DFT (PBEsol) predicts that Hf2TiGe (space group Cmcm, orthorhombic) has an average volume per atom of 18.0 Å^3/atom.
r²SCAN-L gives ZrB12 (space group Fm-3m, cubic) an average volume per atom of 7.8 Å^3/atom. Measurements on it find a volume of 7.81 Å³/atom (140 K, diffraction).
r2SCAN meta-GGA predicts that Pb4CdS5 (space group I4/mmm, tetragonal) has an average volume per atom of 25.7 Å^3/atom.
rev-vdW-DF2 gives HfSe3 (space group Cmcm) an average volume per atom of 23.7 Å^3/atom.
OFR2 predicts that Pd2AsTe (space group P-6m2, hexagonal) has an average volume per atom of 19.3 Å^3/atom.
r2SCAN meta-GGA predicts that Nb2Se3 (space group P21/m, monoclinic) has an average volume per atom of 20.6 Å^3/atom. Measurements on Nb2Se3 (P21/m) find a volume of 20.02 Å³/atom (diffraction).
r2SCAN meta-GGA gives Mg3Pt4Al (space group I4/mmm, tetragonal) an average volume per atom of 15.1 Å^3/atom.
r2SCAN meta-GGA predicts that Rb2NaLaF6 (space group I4/m, tetragonal) has an average volume per atom of 18.6 Å^3/atom.
DFT (PBEsol) predicts that PbMgSeTe (space group P4mm, tetragonal) has an average volume per atom of 27.7 Å^3/atom.
HSE06+D3(BJ) predicts that C4Cl4S3 (space group P-1, triclinic) has an average volume per atom of 20.8 Å^3/atom. In experiments on C4Cl4S3 (P-1), the volume is 21.18 Å³/atom (180 K, diffraction).
r2SCAN meta-GGA gives Pd2Au3In2 (space group C2/m, monoclinic) an average volume per atom of 17.6 Å^3/atom.
r2SCAN meta-GGA gives Ca2Ta2O7 (space group Fd-3m) (+1% biaxial strain in the (001) plane) an average volume per atom of 13.1 Å^3/atom. In experiments on unstrained Ca2Ta2O7 (Fd-3m), the volume is 12.67 Å³/atom (diffraction).
MACE-MPA-0 (machine-learned potential) gives Sc2TaNbO8 (space group Pnc2, orthorhombic) (under 4 GPa pressure) an average volume per atom of 11.6 Å^3/atom.
PET-MAD-S 1.6 (machine-learned potential) predicts that V2SiP2S2 (space group P-6m2, hexagonal) has an average volume per atom of 16.4 Å^3/atom.
r²SCAN+rVV10 predicts that α-WCl6 has an average volume per atom of 24.8 Å^3/atom. Measurements on it find a volume of 25.50 Å³/atom (diffraction).
DFT (PBEsol) predicts that Cd2Hg3S5 (space group R3m, rhombohedral) (+2.4% [1-100] uniaxial strain) has an average volume per atom of 25.4 Å^3/atom.
DFT (PBEsol) predicts that Cu2ZnSnS4 (space group Aem2, orthorhombic) has an average volume per atom of 19.6 Å^3/atom. Experimentally, Cu2ZnSnS4 (I-4) has a volume of 20.02 Å³/atom (293 K, diffraction).
DFT (PBEsol) gives Al6BAs7 (space group R3m, rhombohedral) an average volume per atom of 21.6 Å^3/atom.
r2SCAN meta-GGA predicts that Sc2In2AlN5 (space group R3m) has an average volume per atom of 11.3 Å^3/atom.
r2SCAN meta-GGA gives WNb (space group Cmmm, orthorhombic) an average volume per atom of 16.8 Å^3/atom.
DFT (PBEsol) predicts that AgAlO2 (space group P63/mmc, hexagonal) has an average volume per atom of 11.0 Å^3/atom. As measured, AgAlO2 (P63/mmc) has a volume of 11.09 Å³/atom (diffraction).
r2SCAN meta-GGA predicts that CuO (space group P42/mmc, tetragonal) has an average volume per atom of 10.8 Å^3/atom. Measurements on CuO (C2/c) find a volume of 9.85 Å³/atom (diffraction).
r2SCAN meta-GGA predicts that CuAg3Cd2Ge2S2Te6 (space group P1, triclinic) (under 2 GPa pressure) has an average volume per atom of 27.6 Å^3/atom.
PET-MAD-S 1.6 (machine-learned potential) predicts that C13P2 (space group R-3m) has an average volume per atom of 7.1 Å^3/atom.
PET-MAD-S 1.6 (machine-learned potential) gives CdGa4Sb4Se (space group R3m, rhombohedral) (under biaxial strain of +0.8% in the (0001) plane) an average volume per atom of 29.3 Å^3/atom.
DFT (PBEsol) gives V4W (space group R-3m, rhombohedral) an average volume per atom of 13.5 Å^3/atom.
PET-OMat-S (machine-learned potential) gives NiZn2Cu5 (space group Pmmm, orthorhombic) an average volume per atom of 12.2 Å^3/atom.
SevenNet-l3i5 (machine-learned potential) predicts that Ga2AlAs3 (space group Cmc21) has an average volume per atom of 23.8 Å^3/atom.
r2SCAN meta-GGA gives CaTi2O4 (space group Cmcm, orthorhombic) (under biaxial strain of +0.5% in the (001) plane) an average volume per atom of 10.8 Å^3/atom. When unstrained CaTi2O4 (Cmcm) is measured, the volume is 10.87 Å³/atom (diffraction).
EAM (force field) predicts that WAu5 (space group P-62m, hexagonal) has an average volume per atom of 17.3 Å^3/atom.
HSE06 hybrid DFT gives Ag2Cu5 (space group I4/mmm) (started as Immm) an average volume per atom of 13.7 Å^3/atom.
PET-MAD-S 1.6+D3(BJ) (machine-learned potential) predicts that Cd6S5Te (space group R3) (at 1.5 GPa) has an average volume per atom of 25.7 Å^3/atom.